{"formula": "intermetallic Ru₃Cu", "sg": "P6̄m2", "xc": "PET-OMAD-S (machine-learned potential)", "volume [Å³ per atom]": 13.0}
{"formula": "Al₂PAs", "sg": "R3m", "case": "(112̄0) facet, film 4.0 angstroms in thickness", "xc": "HSE06@PBE", "calculated band gap [eV]": 2.87}
{"formula": "W₃MoS₄Te₄", "sg": "Pm", "xc": "DFT-LDA", "density of states within about 0.4 eV of the Fermi level [states/eV per atom]": 0.324}
{"formula": "intermetallic NiAl", "sg": "P2₁3", "case": "(110) facet, film 9.8 angstroms in thickness", "xc": "GGA-PBEsol", "density of states within about 0.2 eV of the Fermi level [states/eV per atom]": 0.522}
{"formula": "InGaMgO4", "sg": "R3m", "case": "neutral Ga vacancy, 28-atom cell, from the pure elements", "xc": "PBE+D3", "remark": "doubtful: it includes the strain energy of another functional's geometry", "formation energy [eV]": 8.79}
{"formula": "intermetallic HfPtBi", "sg": "I4mm", "xc": "GGA-PBE", "lattice constant a [Å]": 3.415, "lattice constant c [Å]": 11.73, "density [g/cm³]": 14.15, "mean distance to the nearest neighbour [Å]": 2.922, "shortest distance between two atoms [Å]": 2.733}
{"formula": "Hg₃Zn₃Te₅Se", "sg": "P31m", "xc": "GGA-PBE", "formation energy [eV per atom]": -0.40}
{"formula": "yttrium indium nitride Y₂InN₃", "sg": "P3̄m1", "xc": "GGA-PBEsol", "calculated widest gap near the Fermi level [eV]": 1.236, "calculated gap between filled and empty levels [eV]": 1.236}
{"formula": "intermetallic Li₃Ga₂", "sg": "R3̄m", "case": "neutral Ga vacancy, 35-atom supercell, Ga-rich conditions", "xc": "SCAN", "remark": "doubtful: it includes the strain energy of another functional's geometry", "formation energy [eV]": 1.47}
{"formula": "face-centered cubic Ir", "case": "neutral Ir vacancy, 27-atom host supercell, chemical potentials taken from the elemental phases", "xc": "GGA-PBE", "remark": "doubtful: it includes the strain energy of another functional's geometry", "formation energy [eV]": 1.71, "measured": "Ir (Fm-3m): vacancy formation energy 1.97 eV"}
{"formula": "SrHgPBr", "sg": "Pmm2", "case": "Si dopant on a P site, 1/8 substitution", "xc": "GGA-PBE", "lattice constant a [Å]": 4.609, "lattice constant b [Å]": 6.085, "lattice constant c [Å]": 4.479, "mean distance from the doped site to its 2 nearest neighbours [Å]": 2.376, "change in volume per atom [%]": -1.669}
{"formula": "ceria (CeO2)", "sg": "Fm-3m", "xc": "PBE+D3(BJ)", "calculated smallest direct gap [eV]": 2.162, "measured": "smallest direct gap 3.27 eV (cubic fluorite, powder, UV-vis absorption)"}
{"formula": "zirconium silicide Zr₂Si", "sg": "I4/mcm", "case": "Ge dopant on a Si site, 1/8 substitution", "xc": "GGA-PBE", "density of states within about 0.4 eV of the Fermi level [states/eV per atom]": 0.564}
{"formula": "IrPd2NiGe2", "sg": "P-4m2", "case": "(001) surface, 12.9 Å film", "xc": "DFT-LDA", "density of states within about 0.2 eV of the Fermi level [states/eV per atom]": 0.489}
{"formula": "rhombohedral Bi2Se3", "sg": "R-3m", "case": "sheet, 2 layers", "xc": "PBEsol+D3(BJ)", "electron affinity [eV]": 4.96}
{"formula": "Zn₂SSe", "sg": "P6₃mc", "case": "(101̄0) facet, film 6.8 angstroms in thickness", "xc": "HSEsol", "ionization energy [eV]": 6.39}